Calculated properties

When Bi incorporated on the Si sublattice in 3C-SiC [F$\bar{4}$3m] (net charge +1 e) is calculated with r2SCAN + T-matrix (remark: not checked against measurements; the defect's scattering is probably a little low; a weak resonance can come from the cell's size), the resonance frequency for phonon scattering is 3.5 THz.

When In on Si's site in MoSi2 [I4/mmm] is calculated with r2SCAN meta-GGA (remark: not checked against measurements), the formation energy relative to the most stable In site in the extreme Mo-rich limit, where a native defect has zero formation energy is 0.00 eV, the formation energy relative to the most stable In site in the extreme Si-rich limit, where a native defect has zero formation energy is 1.87 eV and the defect formation energy relative to the lowest-energy In site, with chemical potentials halfway between their extremes is 0.00 eV.

We ran r2SCAN meta-GGA on an W atom occupying an Zr site in amorphous Ru$_{50}$Zr$_{50}$ (averaged over sites) (remark: not checked against measurements; a learned potential made the glass; only 1 site gave a value; sites were chosen for an easy hop of the host's atom) and found that its impurity–vacancy binding energy with a neighboring V_Zr (positive values mean attraction) is -0.13 eV and its energy barrier for hopping into an adjacent Zr vacancy is 0.73 eV.

When Ag at the Σ3 (111)[1$\bar{1}$0] symmetric tilt grain boundary of bcc Mo (areal solute density 1/0.69 nm⁻²) is calculated with DFT (PBEsol) (remark: only its sign in r2SCAN was checked against measurements), the solute-induced change in the work of separation per solute atom in the Rice-Wang model, solute staying where cleavage leaves it (negative = embrittling) is -0.84 eV.

When the gas-phase dissociative ionization e⁻ + MoMeCl3 → MoCl3 + CH3⁺ + 2 e⁻ is calculated with r2SCAN-D4//ωB97X-D3(BJ) (remark: not checked against measurements), the 0 K thermochemical limit for the reaction is 12.45 eV.

We ran rev-vdW-DF2 on rock-salt ScP and found that its cell volume per atom is 18.5 Å³ per atom. Experimentally, it has a volume of 18.74 Å³/atom (diffraction).

When C at the Cu/rock-salt TaN coincidence interface (Cu(111) ∥ TaN(111), Ta-terminated) (one solute per 0.72 nm² of interface, lattice-matched at 13:9 surface cells with a 13.9° twist, mismatch strain of -2.3% and -2.3% taken up by TaN) is calculated with RPBE (remark: the same calculation in r2SCAN missed its lab check; an idealized interface, with no sites tried inside the TaN; the partner has distorted; the conductor would break within itself first), the change in Griffith work of interfacial separation per solute atom (Rice-Wang, negative if embrittling), solute on the TaN fracture surface is -1.20 eV.

When rutile-structured TiO$_2$ ((001) film, in-plane lattice parameters shifted 50% of the way to those of RuO$_2$, space group P42/mnm, axes a ≤ b as in the ideal rutile cell) is calculated with PBEsol on r2SCAN+rVV10 geometries (remark: this method missed its lab check), the ε$_∞$,aa is 7.54, the high-frequency dielectric constant along b is 7.54 and the electronic (ion-clamped) permittivity along c is 8.76.

We ran r2SCAN meta-GGA on B trapped at a vacancy of Al in NiAl [Pm-3m] (B next to 8 Ni and 6 Al, including the vacancy's formation, B taken from α-rhombohedral B, removed Al referred to the pure element) (remark: not checked against measurements) and found that its energy of solution ΔE$_{sol}$ (ZPE not included) is 2.34 eV.

We ran RPBE//rev-vdW-DF2 on the reaction Co(EtCp)* + H* → Co* + EtCpH* on Al/Co-terminated CoAl(110) (EtCpH: 1-ethylcyclopentadiene) (remark: this method puts whole depositions too far uphill; may include the slab's own magnetism; the program warned about an electronic state) and found that its ΔE$_{rxn}$ (species adsorbed separately) is 1.38 eV.

When the reaction Co(acac)* + H* → Co* + Hacac* on Si-terminated CoSi2(111) (Hacac: acetylacetone (enol), acac: acetylacetonate) is calculated with RPBE//rev-vdW-DF2, the E$_a$ relative to separately adsorbed reactants is 0.85 eV.

When an H atom (neighbours Zn at 1.67 Å (which has 3 O), In at 1.84 Å (5 O); nearest O at 2.54 and 2.57 Å) at interstitial H (charge -1; as H on metal; nearest metals Zn at 1.7 Å, In at 1.8 Å, Ga at 3.0 Å, Zn at 3.0 Å and Ga at 3.5 Å) in amorphous InGaZnO4 (cooled at 270 K/ps) is calculated with HSE06 on r2SCAN geometries (remark: such values missed their lab check, which had only other elements; a learned potential made the glass; usually not the lowest form at this charge), the ²H quadrupole coupling C_Q (eQV_zz/h) is 0.078 MHz and the EFG asymmetry parameter η is 0.17.

We ran vdW-DF2 on Ir(111) with adsorbed WCl$_6$ and no other surface species or termination layer (undissociated, 0.98 molecules/nm²) (remark: at best metastable, as a reacted form is lower in r2SCAN+rVV10) and found that its d$_{min}$(W_ads-Ir_surf) is 2.39 Å.

When Ni migration by the vacancy mechanism in TaN [P-6m2] (on Ta's site, paired with a vacancy of Ta, rich limits set by the pure elements or spontaneous vacancies, ignoring other compounds) is calculated with r2SCAN meta-GGA (remark: this method missed its lab check; a lower path may be missing; diffusion in real samples may be far faster), the Q with thermal equilibrium vacancies (Ta-rich limit) is 5.98 eV and the Q with thermal equilibrium vacancies (N-rich limit) is 3.33 eV.

We ran HSE06 ΔSCF on r2SCAN geometries on B on Ga's site next to O on As's site in zinc-blende GaAs [F-43m] (charge +1, atom: B with 1 O at 1.32 Å and 2 As at 2.15 Å, part of the defect) (remark: such values missed their lab check, which had only other elements; one k-point can split like atoms by about 0.3 eV) and found that its B 1s binding energy minus that of boron substituting for gallium in charge state 0 is 0.95 eV.

When an O atom (bonded to 3 In at 2.01 to 2.12 Å) in am-In$_2$O$_3$ (pristine structure from quench run 4) is calculated with r2SCAN meta-GGA (remark: such values missed their lab check; a learned potential made the glass), the C_Q(¹⁷O) is 4.07 MHz and the EFG asymmetry parameter η is 0.14.